Lu3Ni6Si2 (Im-3m): theory against experiment

### Lattice constant a
| source | value | notes |
|---|---|---|
| DFT (PBE) | 8.653 Å | calculated |
| lab | 8.659 Å | - |